* ZnHfN2 [R-3m]: HSE calculated minimum direct band gap 3.22 eV, calculated electronic band gap Eg with SOC included 2.18 eV, calculated smallest direct gap including spin–orbit coupling (SOC) 3.20 eV
* CsOsC3O3Cl3 [P2_1/c]: r²SCAN calculated minimum direct band gap 4.16 eV, calculated electronic band gap Eg with SOC included 4.00 eV
* C18H6Ca3O12 [R-3]: HSE calculated minimum direct band gap 4.52 eV, calculated electronic band gap Eg with SOC included 4.52 eV
* NiS6F2 [C2/m]: HSE calculated minimum direct band gap 2.51 eV
* Eu2Cl5 [C2/c]: HSE calculated minimum direct band gap 0.16 eV
* C16H8F6O2 [P2_1/c]: HSE calculated minimum direct band gap 3.59 eV, calculated electronic band gap Eg with SOC included 3.10 eV
* Na3MoO3N [Pmn2_1]: GW (G0W0@r²SCAN) calculated minimum direct band gap 6.30 eV, QP weight at the VBM 0.77, Z factor at the conduction band edge 0.85, calculated electronic band gap Eg with SOC included 6.13 eV, calculated smallest direct gap including spin–orbit coupling (SOC) 6.30 eV
* Ra(OH)Br·2H2O [P4/nmm]: r²SCAN+rVV10 calculated minimum direct band gap 5.22 eV, calculated electronic band gap Eg with SOC included 5.20 eV
* V2Cl3F [C2/m]: HSE calculated minimum direct band gap 4.27 eV
* Pb3(SeO3)2I2 [C2/c]: HSE calculated minimum direct band gap 3.67 eV, calculated electronic band gap Eg with SOC included 3.15 eV, calculated smallest direct gap including spin–orbit coupling (SOC) 3.20 eV
* PTeCl9 [Ima2]: HSE calculated minimum direct band gap 2.90 eV, calculated electronic band gap Eg with SOC included 2.76 eV, calculated smallest direct gap including spin–orbit coupling (SOC) 2.76 eV
* La2O2(O2) [Amm2]: HSE calculated minimum direct band gap 4.77 eV, calculated electronic band gap Eg with SOC included 4.14 eV
* CoSc7Br12 [R-3]: HSE calculated minimum direct band gap 0.68 eV, calculated electronic band gap Eg with SOC included 0.65 eV, calculated smallest direct gap including spin–orbit coupling (SOC) 0.68 eV
* Ca2SnO4 [Pbam]: GW (G0W0@r²SCAN) calculated minimum direct band gap 5.20 eV, QP weight at the VBM 0.78, Z factor at the conduction band edge 0.84, calculated electronic band gap Eg with SOC included 5.17 eV, calculated smallest direct gap including spin–orbit coupling (SOC) 5.20 eV; vs measured: band gap 5.05 eV
* C14H12F3NO4 [P-1]: HSE calculated minimum direct band gap 3.27 eV, calculated electronic band gap Eg with SOC included 3.23 eV
* CuScS2 [C2/m]: r²SCAN calculated minimum direct band gap 1.21 eV; vs measured: CuScS2 (P3m1): smallest direct gap 2.3 eV (optical absorption)